First-principles data

L12 AgPt₃
functional: GGA-PBEsol
electronic density of states near the Fermi level (within about 0.2 eV): 0.887 states/eV per atom

Al₂AgCo (P4/mmm, #123), uniaxial [001] strain of +1%
functional: DFT-LDA
electronic density of states near the Fermi level (within about 0.2 eV): 0.478 states/eV per atom
average electron speed at the Fermi level: 4.524 10⁵ m/s
spin polarization P close to the Fermi level: -1.13 %
maximum local spin moment: 0.311 μB

ReZn (Pm-3m)
functional: GGA-PBEsol
electronic density of states near the Fermi level (within about 0.2 eV): 0.799 states/eV per atom
average electron speed at the Fermi level: 5.869 10⁵ m/s

CdSn2Te3 (P-3m1)
functional: rSCAN
remark: doubtful
electronic density of states near the Fermi level (within about 0.2 eV): 0.059 states/eV per atom

Al₂TiLuO₆ (P4/mmm, #123)
functional: GGA-PBEsol
electronic density of states near the Fermi level (within about 0.2 eV): 0.291 states/eV per atom
spin polarization P close to the Fermi level: 99.90 %
maximum local spin moment: 0.977 μB

alpha-Ca
functional: GGA-PBE
electronic density of states near the Fermi level (within about 0.2 eV): 1.252 states/eV per atom
orientationally averaged unscreened plasma frequency: 4.265 eV
mean ρ0 × λ over crystal directions: 11.98 10⁻¹⁶ Ω m²

AlB2-type CaSi₂
functional: LAK
electronic density of states near the Fermi level (within about 0.2 eV): 0.461 states/eV per atom
average electron speed at the Fermi level: 7.173 10⁵ m/s
relative energy E_rel (reference: R3̄m structure): 145.7 meV/atom

Ru₄Mn₂MoZr (R3̄m, #166), -0.75% equibiaxial strain in (0001)
functional: DFT-LDA
electronic density of states near the Fermi level (within about 0.2 eV): 0.780 states/eV per atom
spin polarization P close to the Fermi level: 49.93 %
maximum local spin moment: 3.162 μB

AlB2-type TiB2 (P6/mmm)
functional: GGA-PBE
electronic density of states near the Fermi level (within about 0.2 eV): 0.127 states/eV per atom

TaNbAsP (Pmm2), +0.8% uniaxial strain along [010]
functional: GGA-PBE
electronic density of states near the Fermi level (within about 0.2 eV): 0.145 states/eV per atom

ZrTi2CoSi4 (Pm)
functional: revPBE
electronic density of states near the Fermi level (within about 0.2 eV): 0.647 states/eV per atom

MoNbTe₄, ultrathin sheet, ε_biax = +2% in plane
functional: GGA-PBEsol
electronic density of states near the Fermi level (within about 0.2 eV): 0.764 states/eV per atom
strain energy: 7.393 meV/atom
average in-plane stress σ2D (+ tensile, − compressive): 1.643 N/m

AlGaCO (P3m1, #156), pressure: 15 GPa
functional: DFT-LDA
remark: doubtful: the average over energy may be far from the value at the Fermi level itself, and can even change the other way
electronic density of states near the Fermi level (within about 0.2 eV): 0.110 states/eV per atom

TiPbN₂ (R3̄m, #166), pressure: 8 GPa
functional: LAK
electronic density of states near the Fermi level (within about 0.2 eV): 0.104 states/eV per atom

WNbO₅ (I4mm, #107)
functional: GGA-PBE
electronic density of states near the Fermi level (within about 0.2 eV): 0.284 states/eV per atom

P (Cmce, #64), pressure: 0.5 GPa
functional: PBE+D3(BJ)
electronic density of states near the Fermi level (within about 0.2 eV): 0.060 states/eV per atom

PtPdCo₂ (P2₁/m, #11), at the lattice parameters of Co₂PdNi
functional: GGA-PBEsol
electronic density of states near the Fermi level (within about 0.2 eV): 0.980 states/eV per atom
spin polarization P close to the Fermi level: -56.78 %
maximum local spin moment: 1.774 μB

Hf₄ZrN₅ (R3̄m, #166)
functional: GGA-PBE
electronic density of states near the Fermi level (within about 0.2 eV): 0.314 states/eV per atom

Al₆NbTa (C2/m, #12), pressure: 2 GPa
functional: DFT-LDA
electronic density of states near the Fermi level (within about 0.2 eV): 0.133 states/eV per atom

TiCo (Pm3̄m, #221)
functional: GGA-PBEsol
remark: doubtful
electronic density of states near the Fermi level (within about 0.2 eV): 1.046 states/eV per atom
spin polarization P close to the Fermi level: 17.06 %
maximum local spin moment: 0.757 μB

TaHf₂S₅Se (Cm, #8), (001) biaxial strain, ε∥ = +3%, ε⊥ = 0
functional: DFT-LDA
electronic density of states near the Fermi level (within about 0.2 eV): 0.332 states/eV per atom

Sn₅Au₂ (I4/mmm, #139), pressure: 8 GPa
functional: TPSS
electronic density of states near the Fermi level (within about 0.2 eV): 0.471 states/eV per atom

FeScGe (P6̄2m, #189)
functional: GGA-PBE
electronic density of states near the Fermi level (within about 0.2 eV): 1.021 states/eV per atom
spin polarization P close to the Fermi level: -48.95 %
maximum local spin moment: 1.968 μB
experiment: ordered moment 0.53 μB (for Fe, at 4 K, by neutron diffraction, on a single crystal)

MoMg₂N₂Br (P6̄m2, #187)
functional: rSCAN
remark: doubtful
electronic density of states near the Fermi level (within about 0.2 eV): 0.338 states/eV per atom

NbGaS₂Se₂ (P3m1, #156), at the lattice parameters of ScNbS₂Se₂
functional: GGA-PBE
electronic density of states near the Fermi level (within about 0.2 eV): 0.839 states/eV per atom

MoVN₂ (P6̄m2, #187)
functional: optB88-vdW
electronic density of states near the Fermi level (within about 0.2 eV): 0.501 states/eV per atom
average electron speed at the Fermi level: 3.987 10⁵ m/s

Ti₂Nb₂CN (Pm, #6)
functional: rev-vdW-DF2
electronic density of states near the Fermi level (within about 0.2 eV): 0.485 states/eV per atom

Pt3Cd3Sn2 (Pm), -3% biaxial strain in the (001) plane, other dimensions held
functional: GGA-PBEsol
electronic density of states near the Fermi level (within about 0.2 eV): 0.305 states/eV per atom
average of the two in-plane principal stresses (tension taken as positive): -10.01 GPa

ScHfCo4 (F-43m)
functional: WC
electronic density of states near the Fermi level (within about 0.2 eV): 1.083 states/eV per atom

NiRu₃Y₂ (R3̄m, #166), +2% equibiaxial strain in (112̄0)
functional: GGA-PBEsol
electronic density of states near the Fermi level (within about 0.2 eV): 0.778 states/eV per atom
strain energy: 8.168 meV/atom
average of the two in-plane principal stresses (tension taken as positive): 3.877 GPa

Sn₂CGe (Pmm2, #25)
functional: GGA-PBEsol
electronic density of states near the Fermi level (within about 0.2 eV): 0.317 states/eV per atom
average electron speed at the Fermi level: 7.417 10⁵ m/s

Ti4HgPbC2 (P-6m2), -0.5% biaxial strain in the (11-20) plane
functional: GGA-PBEsol
electronic density of states near the Fermi level (within about 0.2 eV): 0.406 states/eV per atom
strain energy: 0.689 meV/atom
average of the two in-plane principal stresses (tension taken as positive): -1.511 GPa